{"compound": "LuFeC2", "space_group": "Amm2", "method": "r2SCAN meta-GGA", "remark": "the magnetic order is undecided", "net magnetic moment [μB/atom]": 0.42}
{"compound": "cerium hafnium oxide (CeHf7O16)", "space_group": "P1", "system": "(001) surface", "method": "r2SCAN meta-GGA", "surface energy [J/m2]": 1.51}
{"compound": "TaNb12Al3 intermetallic", "space_group": "Pmmm", "system": "(102) surface", "method": "r2SCAN meta-GGA", "surface energy [J/m2]": 2.47}
{"compound": "sodium aluminum hydride (NaAlH4)", "space_group": "I41/a", "method": "Boltzmann equation in r²SCAN", "share of the lattice thermal conductivity that is tunnelling between modes in r2SCAN at 300 K [%]": 11.45, "ratio of the best direction's lattice thermal conductivity to the worst's at 300 K by the Boltzmann equation in r2SCAN": 1.25, "lattice thermal conductivity in its worst direction at 300 K by the Boltzmann equation in r2SCAN [W/(m K)]": 2.48, "mean width of the phonons, as a share of their frequency, in r2SCAN at 300 K [%]": 2.9, "mean lattice thermal conductivity at 300 K by the Boltzmann equation in r2SCAN [W/(m K)]": 2.90}
{"compound": "chalcopyrite GaCuS2", "method": "r²SCAN+rVV10", "calculated Kane energy of the transition across the least direct gap [eV]": 1.62}
{"compound": "TlAgSe2O8", "space_group": "C2/m", "method": "HSE06, of the electrons alone, at long wavelengths", "birefringence": 0.094, "refractive index": 1.790}
{"compound": "GaLiGe2O6", "space_group": "C2/c", "method": "r²SCAN+U", "shear modulus [GPa]": 60, "Young's modulus [GPa]": 153}
{"compound": "chalcopyrite SnMgP2", "method": "HSE06 hybrid DFT", "calculated band gap [eV]": 2.10}
{"compound": "sodium lithium magnesium germanide (NaLiMgGe)", "space_group": "F-43m", "system": "(110) surface", "method": "r²SCAN+rVV10", "surface energy [J/m2]": 0.69}
{"compound": "popovite (Cu5O10As2)", "method": "r²SCAN+U with the gap of HSE06, with independent particles", "film's extinction coefficient k at 365 nm": 0.07, "film's refractive index n at 365 nm": 2.26}
{"compound": "SrGa2O7B2", "space_group": "R-3c", "method": "r2SCAN meta-GGA", "volume [Å³/atom]": 14.7, "lab value": "SrGa2O7B2 (Cmcm): volume 11.67 Å³/atom (diffraction)"}
{"compound": "TlBa2RuO6", "space_group": "C2/m", "method": "r²SCAN with the gap of HSE06, with independent particles", "film's extinction coefficient k at 193 nm": 1.06, "film's refractive index n at 193 nm": 1.71}
{"compound": "Mn4RuGa5", "space_group": "P4/m", "system": "(310) surface", "method": "r2SCAN meta-GGA", "work function [eV]": 4.28}
{"compound": "yttrium iron aluminum silicide (Y3FeAl3Si2)", "space_group": "P-62m", "method": "r2SCAN meta-GGA", "largest atomic moment [μB]": 2.17, "magnetisation [T]": 0.00, "size of the spin polarisation at Fermi level [%]": 0.00, "lead of parallel spins over the best other order [meV per magnetic atom]": -225}
{"compound": "yttrium gold silicide (Y2AuSi3)", "space_group": "Fddd", "method": "r2SCAN meta-GGA", "density [g/cm³]": 6.41, "energy above competing phases [meV/atom]": -26, "cohesive energy [eV/atom]": 5.12, "states at Fermi level [per eV per atom]": 0.33}
{"compound": "AgInTe2", "space_group": "I-42d", "method": "r²SCAN+rVV10", "lattice thermal conductivity in its best direction at 300 K by the Boltzmann equation in r2SCAN [W/(m K)]": 1.65}